Computed values

Formula & Space group & Case & Functional & Remark & Calculated band gap E$_{g}$ [eV] & measured \\
\hline
InGa3Te2Se2 & P3m1 & -2% uniaxial strain along [0001] & HSE06@PBE & doubtful: the step to a band edge, which was taken from another method's bands, may not hold here & 0.0 & - \\
rhombohedral AuInCl$_{4}$ & R$\bar{3}$m & - & LDA & - & 0.0 & - \\
trigonal HgZrNSb & P3m1 & lattice fixed to that of HgTiNSb & MS2 & - & 0.0 & - \\
SrH2 & Fm-3m & - & LDA & - & 0.4 & - \\
FeSi-type cobalt monosilicide & - & uniaxial strain ∥ [110]: -4.5% & GGA-PBE & - & 0.0 & - \\
cubic ordered Ga$_{0.75}$Al$_{0.25}$N & P$\bar{4}$3m & (110) plane strained biaxially by +3%, remaining dimensions unchanged & HSE06@PBE & - & 3.2 & Ga0.75Al0.25N (alloy): optical gap = 4.2 eV (film, nanostructure, 10 K, approximate absorption edge, waveguide layer in GaN quantum dot heterostructure, photoluminescence excitation) \\
orthorhombic VTa$_{2}$NbO$_{8}$ & Cmmm & - & GGA-PBEsol & - & 0.0 & - \\
monoclinic Ge$_{2}$SiN$_{4}$ & Pm & uniaxial strain ∥ [010]: -1% & HSE06@PBE & - & 4.7 & - \\
trigonal W$_{3}$TaS$_{5}$Se$_{3}$ & P3m1 & lattice fixed to that of W$_{3}$VS$_{5}$Se$_{3}$ & r²SCAN & - & 0.0 & - \\
VNbN2 & P3m1 & at 10 GPa & BLYP & - & 0.0 & - \\
trigonal MgCd$_{2}$Te$_{3}$ & P3m1 & - & HSE06@PBE & - & 1.8 & - \\
HgSiBi2 & P3m1 & at 6 GPa & GGA-PBE & - & 0.0 & - \\
monoclinic LiAg$_{3}$Al$_{4}$O$_{8}$ & C2 & - & GGA-PBE & - & 1.3 & - \\
orthorhombic Sc$_{2}$Mo$_{4}$Al$_{3}$C$_{3}$ & Cmcm & -1.6% isotropic strain within the (001) plane & LDA & - & 0.0 & - \\
double perovskite La$_{2}$CrFeO$_{6}$ & R$\bar{3}$ & - & GGA-PBE & not the ground state & 0.0 & - \\
orthorhombic PdNiGe$_{2}$ & Pmn2$_{1}$ & uniaxial strain ∥ [001]: +2% & GGA-PBEsol & - & 0.0 & - \\
MgInAlO4 & R3m & - & GGA-PBEsol & - & 2.6 & - \\
Ge2SbAlS5 & - & sheet, -1.6% biaxial strain in its plane & HSE & - & 0.5 & - \\
rhombohedral ordered ZnSe$_{0.5}$Te$_{0.5}$ & R3m & - & LAK & - & 1.2 & ZnSe0.5Te0.5 (alloy, F-43m): band gap = 2.3 eV \\
ZrSiO4 & Cmmm & - & HSE & - & 3.1 & ZrSiO4 (body-centred tetragonal, I41/amd): band gap = 6.5 eV (approximate experimental value) \\
tetragonal ordered W$_{0.75}$Mo$_{0.25}$O$_{3}$ & P4 & +2% [001] uniaxial strain, lateral dimensions fixed & GGA-PBE & - & 0.7 & - \\
trigonal Ni$_{2}$Al & P$\bar{3}$m1 & (11$\bar{2}$0) plane strained biaxially by +2%, remaining dimensions unchanged & vdW-DF-C09 & - & 0.0 & - \\
trigonal In$_{3}$PBi$_{2}$ & P3m1 & - & HSEsol & - & 0.0 & - \\
trigonal ordered Ge$_{0.75}$Si$_{0.25}$ & P3m1 & - & AM05 & doubtful: so small a gap may close between the k-points & 0.0 & - \\
tetragonal Ga$_{3}$AsSb$_{2}$ & I$\bar{4}$m2 & +2.4% [001] uniaxial strain, lateral dimensions fixed & PBEsol0 & - & 1.1 & - \\
tetragonal PbZnSTe & P4/mmm & - & LDA+SOC & - & 0.0 & - \\
orthorhombic Ge$_{2}$Si & Pmn2$_{1}$ & uniaxial strain ∥ [001]: -1.5% & HSE & doubtful: the step to a band edge, which was taken from another method's bands, may not hold here & 0.8 & - \\
hexagonal lithium bromide & P6$_{3}$/mmc & -1% isotropic strain within the (10$\bar{1}$0) plane & PBE0 & - & 6.8 & unstrained LiBr (Fm-3m): band gap = 7.6 eV \\
ZnSnCl$_{6}$ & - & nanosheet & HSE06@PBE & - & 4.5 & - \\
orthorhombic ordered GaP$_{0.25}$As$_{0.75}$ & Amm2 & +3% isotropic strain within the (001) plane & PBE0@PBE & - & 1.7 & GaP0.25As0.75 (alloy, F-43m): band gap = 1.72 eV (film, photoluminescence) \\
CdHg2Zn5S8 & Pm & - & PBE0@PBE & - & 2.8 & - \\
tetragonal CrTaN$_{2}$ & P4/mmm & - & r²SCAN & - & 0.0 & - \\